Crystal	Space group	System	Functional	Remark	Result	experiment
cuprous fluoride	I4/mmm, tetragonal	-	HSE	doubtful	theoretical lowest direct band-gap energy E_dir 1.345 eV	-
MgYAlSi2	P3m1	-	GGA-PBEsol	-	elastic tensor component C33 121.1 GPa; elastic tensor component C44 55.83 GPa; ν (Hill average) 0.231; polycrystalline longitudinal elastic wave velocity vl 6.641 km s⁻¹; vt (polycrystal) 3.929 km s⁻¹; Debye temperature from elastic constants 471.5 K	-
MgPb2Se4Sn	P2/m, monoclinic	+2.25% uniaxial deformation along [010], cell otherwise fixed	HSE	-	theoretical lowest direct band-gap energy E_dir 0.290 eV	-
AlAsPTl	P-4m2, tetragonal	-	HSE	-	formation energy per atom -0.26 eV per atom	-
Cl6In2Pb	R3, rhombohedral	-	GGA-PBEsol	-	low-frequency dielectric constant 14.5	-
1T-titanium(IV) sulfide	P-3m1, trigonal	-	DFT-LDA	-	minimum optical phonon frequency ω_min at the Γ point (imaginary modes negative) 183.9 1/cm	-
ScAl2N3	I-4m2	-	mTASK	-	mh* (harmonic average over directions) 1.721 mₑ	-
MgSnZr4	I422, tetragonal	-	GGA-PBEsol	without LO-TO splitting	highest optical phonon frequency at Γ 348 1/cm	-
AuBaSbSr	F-43m, cubic	-	LMBJ	-	electron effective mass 0.20 mₑ	-
Hg5S2Se2Te	I-4m2	-	GGA-PBEsol	-	elastic tensor component C44 20.86 GPa; ν (Hill average) 0.375; polycrystalline longitudinal elastic wave velocity vl 3.009 km s⁻¹; vt (polycrystal) 1.347 km s⁻¹; Debye temperature from elastic constants 148.2 K	-
Ag2Sc3Zn	P4/mmm, tetragonal	-	DFT-LDA	-	electronic DOS in a window of about ±0.2 eV centered on the Fermi energy 0.905 states/eV per atom	-
N2O2S2Se	C2/c, monoclinic	pressurized to 0.5 GPa	HSE06+D3(BJ)	-	theoretical lowest direct band-gap energy E_dir 2.480 eV	-
Cu2KNaSe2	P-3m1, trigonal	-	DFT-LDA	-	bulk elastic modulus 47 GPa	-
LiSbSr	P4/nmm, tetragonal	-	PET-OMat-S (machine-learned potential)	-	elastic tensor component C44 26.03 GPa; ν (Hill average) 0.201; polycrystalline longitudinal elastic wave velocity vl 3.909 km s⁻¹; vt (polycrystal) 2.390 km s⁻¹; Debye temperature from elastic constants 258.6 K	-
BaB2SnO6	R-3	-	MACE-MPA-0 (machine-learned potential)	-	cell volume per atom 13.4 Å³ per atom	-
CuV	P4/mmm, tetragonal	-	WC	doubtful	electronic DOS in a window of about ±0.2 eV centered on the Fermi energy 1.059 states/eV per atom	-
FeGa	Pm-3m, cubic	-	DFT-LDA	-	magnetization M 0.31 Bohr magnetons per atom	-
GeO8SiSr4	F222, orthorhombic	shear strain of +0.75% between the [100] and [001] directions	B3LYP	-	minimum optical phonon frequency ω_min at the Γ point (imaginary modes negative) 74.76 1/cm	-
YTaN2O	Fmm2	on the lattice of LaTaN2O	GGA-PBEsol	-	theoretical lowest direct band-gap energy E_dir 1.705 eV	unstrained YTaN2O (alloy, Pnma): band gap = 2.1 eV (diffuse reflectance)
silver antimony ditelluride	Pnma, orthorhombic	-	r²SCAN	-	formation energy per atom -0.09 eV per atom	AgSbTe2 (Fm-3m): formation enthalpy = -44.5 kJ/mol, or -0.115 eV/atom (298 K, EMF)
Se4W2Zn	Fd-3m, cubic	-	MS-B86bl	-	cell volume per atom 20.9 Å³ per atom	-
AsB2P	P-4m2, tetragonal	shear strain of +3% between the [100] and [001] directions	TASK	-	theoretical VBM–CBM gap 1.22 eV	-
As3Ga3InSb	Amm2, orthorhombic	-	SevenNet-0 (machine-learned potential)	-	bulk elastic modulus 48 GPa	-
Ba2BeN2	I4/mmm, tetragonal	+1.5% [100] uniaxial strain	revTPSS	-	strain energy per atom 1.152 meV/atom; axial stress under uniaxial loading (tensile positive) 1.236 GPa	-
Ti2AgAl3	Cmmm	-	EAM (force field)	doubtful: it relaxed to a cell whose proportions differ from the given one's by over 8%	bulk elastic modulus 70 GPa	-
AlF6RbSn	P1, triclinic	-	HSE	doubtful: it includes the strain energy of another functional's geometry	formation energy per atom -3.08 eV per atom	-
Nb3Ta	Fm-3m, cubic	-	GGA-PBEsol	-	bulk elastic modulus 188 GPa	-
AgCu4Sr	F-43m, cubic	-	rMGGAC	-	electronic DOS in a window of about ±0.2 eV centered on the Fermi energy 0.587 states/eV per atom	-
cubic double perovskite Ba2O6ScTa	-	-	HSE	-	cell volume per atom 13.9 Å³ per atom	-
Ba2SrNa	F-43m	-	MACE-MPA-0 (machine-learned potential)	-	bulk elastic modulus 8 GPa	-
Hf2O8SiSn	C2/m, monoclinic	-	LAK	-	theoretical lowest direct band-gap energy E_dir 2.917 eV	-
Mg3Pd4Al2	P-3m1	-	r²SCAN	-	bulk resistivity at room temperature 8.3 μΩ·cm	-